According to DFT-r2SCAN, Ga4Al2As3P3 (space group P1) has a hole effective mass (harmonic mean over directions) of 0.283 mₑ and an enthalpy of mixing ΔH_mix from the Cc end members Ga2AlP3 and Ga2AlAs3 of 7.689 meV atom⁻¹.

According to GFN1-xTB (tight binding), zinc-blende AlP (space group F-43m) has a cell volume per atom of 21.5 Å^3/atom.

According to BLYP, a (100)-oriented alpha-cristobalite SiO2 surface (space group P4_12_12) (7.6 Å thick film) has an electron affinity χ of 2.23 eV. Experiment gives SiO2 (phase not stated) an electron affinity of 0.9 eV.

According to DFT-PBEsol, a neutral Ga-on-In antisite (site 3 of 3) in In5GaP6 (space group P-4m2) (24-atom host supercell) has an average displacement of first-nearest-neighbor atoms away from the defect site of -0.141 Å and a largest host-atom relaxation distance of 0.143 Å.

According to PET-OMat-S (machine-learned potential), Li3As (space group Fm-3m) has a cell volume per atom of 14.3 Å^3/atom. In experiments on Li3As (P63/mmc), the volume is 16.27 Å³/atom (diffraction).

At the DFT-PBEsol level, a (10-10)-oriented wurtzite AlN surface (space group P6_3mc) (5.4 Å thick film) shows a computed bandgap of 2.58 eV. As measured, bulk AlN (2H, P63mc) has a band gap of 6.05 eV (direct).

At the HSE06@PBE level, a sheet of Bi2Sb2SeTe5 (space group C2/m) (2 layers) shows an electron affinity χ of 4.34 eV.

According to PET-MAD-S 1.6+D3(BJ) (machine-learned potential), luzonite-type In0.25Ga0.75P (space group P-43m) has a cell volume per atom of 21.2 Å^3/atom.

At the DFT-PBEsol level, Ca3Ag3As2P (space group P-6) shows a shear sound speed (polycrystalline) of 2.773 km s⁻¹ and a Debye temperature from elastic constants of 337.0 K.

According to DFT-HSE06, ordered BiSBr0.25Cl0.75 (space group Pm) has a computed bandgap of 2.54 eV.

At the DFT-PBEsol level, AuMg (space group R-3m) shows a cell volume per atom of 17.3 Å^3/atom. In the lab, AuMg (Pm-3m) shows a volume of 17.31 Å³/atom (diffraction).

According to MACE-MPA-0+D3(BJ) (machine-learned potential), a (001)-oriented ordered Sn0.5Ge0.5O2 surface (space group P2_1/c) (7.7 Å thick film) has a surface energy σ of 1.64 J/m².